Computed values

At the HSE level, cubic Co3Si in #221 shows a formation energy of -0.33 eV/atom.

At the PET-OMAD-S (machine-learned potential) level, cubic Al2RhPt in #225 shows a lowest optical phonon at the zone centre (negative if imaginary) of 128.4 cm⁻¹.

At the PET-OMat-S (machine-learned potential) level, orthorhombic Pt2Ta in #63 (remark: doubtful) shows a volume of 16.4 Å³/atom. Measurements on Pt2Ta (Cmcm) find a volume of 15.90 Å³/atom (diffraction).

According to HSE, BaPdBi2 in Cmcm has an elastic Debye temperature of 153.9 K.

According to WC, tetragonal Zn2Au2La in #139 (uniaxial strain ε = +0.5% along [001]) has a volume of 20.5 Å³/atom.

According to HSE, cubic SnRhHfLi in #216 has a volume of 16.2 Å³/atom.

According to HSE, LiYS2 in P-3m1 has a lattice constant a of 3.840 Å, a lattice constant c of 6.450 Å, a density of 3.225 g/cm³ and a mean distance to the nearest neighbour of 2.735 Å.

According to GGA-PBEsol, orthorhombic Si2CN4 in #41 (biaxial ε_∥ = +0.5%, (001) plane) has an energy relative to the unstrained cell of 0.864 meV/atom and a mean in-plane stress, positive in tension of 2.067 GPa.